- brucite MDH (space group P-3m1): r2SCAN+rVV10 incompressibility 61 GPa [measured: bulk modulus 42 GPa (quasi-hydrostatic compression)]
- GaCr(BO3)2 (space group R-3): DFT-HSE06 computed VBM–CBM gap 5.08 eV